Calculated properties

orthorhombic BaSc2O4 (Cmcm), S_O (next to 3 Sc), 1 in every 24 substituted | ωB97X | calculated width of the largest electronic gap close to EF: 8.399 eV | calculated E_gap (HOMO-LUMO): 8.399 eV
BiNbO4 (P-1), Gd substituting for Nb (site 2 of 2), 1 in 4 | DFT-HSE06 (remark: doubtful) | calculated width of the largest electronic gap close to EF: 2.614 eV [lab value: BiNbO4 (P-1): optical gap = 3.36 eV (at an unstated temperature, by diffuse reflectance, on a polycrystal)]